{"compound": "GeO2", "space_group": "Pna21", "method": "LDA", "volume per atom [Å^3/atom]": 14.6, "experiment": "GeO2 (P42/mnm): volume 9.20 Å³/atom (diffraction)"}
{"compound": "Y3Ag2Al", "space_group": "P4/mmm", "method": "SevenNet-l3i5 (machine-learned potential)", "minimum optical phonon frequency ω_min at the Γ point (imaginary modes negative) [cm-1]": 59.75}
{"compound": "Ruddlesden-Popper Ba2SnO4", "space_group": "I4/mmm", "method": "HSE06+BSE", "n(589 nm) with excitonic effects": 2.133}
{"compound": "Mn₂PtGe", "space_group": "P4/mmm, no. 123", "system": "-3.6% uniaxial deformation along [100]", "method": "PBEsol+DMFT", "calculated band gap [eV]": 0.00}
{"compound": "In₄GaAsBi₄", "space_group": "Imm2, no. 44", "method": "r2SCAN+D3(BJ)", "electronic DOS in a window of about ±0.2 eV centered on the Fermi energy [states/eV per atom]": 0.054}
{"compound": "CuSiBiS", "space_group": "R3m, no. 160", "method": "r²SCAN", "minimum optical phonon frequency ω_min at the Γ point (imaginary modes negative) [cm-1]": 50.24, "κph(300 K) perpendicular to the c axis [W m-1 K-1]": 10.19}
{"compound": "ScAl2N3", "space_group": "I-4m2", "system": "+1% uniaxial strain along [001]", "method": "PBEsol", "volume per atom [Å^3/atom]": 11.7}
{"compound": "Al3As2Sb", "space_group": "P3m1", "method": "PBEsol", "remark": "without LO-TO splitting", "highest optical phonon frequency at Γ [cm-1]": 367}
{"compound": "Ca₄NBiTe", "space_group": "Cmcm, no. 63", "method": "PBEsol", "ΔEf [eV atom⁻¹]": -1.24}
{"compound": "KRhTe₂", "space_group": "C2/m, no. 12", "method": "HSE06", "ω_max(Γ) of the simulation cell [cm-1]": 208.9}
{"compound": "W₈NbMo", "space_group": "P1̄, no. 2", "method": "HSE06", "remark": "doubtful", "electronic DOS in a window of about ±0.2 eV centered on the Fermi energy [states/eV per atom]": 0.334}
{"compound": "LaBi₂O₄Br", "space_group": "P4/mmm, no. 123", "system": "+1.6% uniaxial deformation along [100]", "method": "r2SCAN+D3(BJ)-ATM", "static dielectric constant ε0": 33.7}